Calculations on NiSnF₆ (nickel tin fluoride) (R3̄) with HSE yield an average volume per atom of 14 Å³ per atom. Experimentally, NiSnF6 (R-3) has a volume of 13.18 Å³/atom (diffraction).